Computed values

Crystal; Space group; Method; Volume per atom [Å³ per atom]; experiment
Na2Se2S; Cmc21, #36; vdW-DF-cx; 23; -
ordered Hg0.25Mg0.625Zn0.125S0.5Te0.5; P1, #1; MACE-MPA-0+D3(BJ) (machine-learned potential); 28; -
CaHfO2F2; R3m; PBE; 12; -
MnFe2Co2Ni7; P2/m; r2SCAN; 11; -
LiSi2N3; Cmc21, #36; PET-OMat-S (machine-learned potential); 10; -
Sn4La; Cmcm, #63; PBEsol; 27; -
YB2C2; P4/mbm, #127; r2SCAN; 10; -
AuLi2F5; Cmcm, #63; PBE; 16; -
monoclinic InSe; -; LDA; 25; -
rock-salt InN; Fm-3m, #225; PBEsol; 13; InN (P63mc): volume = 15.39 Å³/atom (diffraction)
V2Mn2O7; C2/m, #12; AM05; 12; volume = 12.85 Å³/atom (diffraction)
CoMoSi; F-43m, #216; PET-OMat-S (machine-learned potential); 14; -